Simulation summary

| Crystal | Space group | Functional | Remark | Computed band gap [eV] | experiment |
|---|---|---|---|---|---|
| BaFe2(PO4)2 | P1 | HSE06 | - | 3.6 | BaFe2(PO4)2 (R-3): optical gap = 1.5 eV (optical spectroscopy) |
| ErMgInS$_4$ | #74 | HSE06 | 4f levels left out | 1.7 | - |
| CuAsSe | Pbcn | HSE06 | - | 0.6 | - |
| Cs$_2$NaCmF$_6$ | #225 | HSE06 | - | 6.5 | - |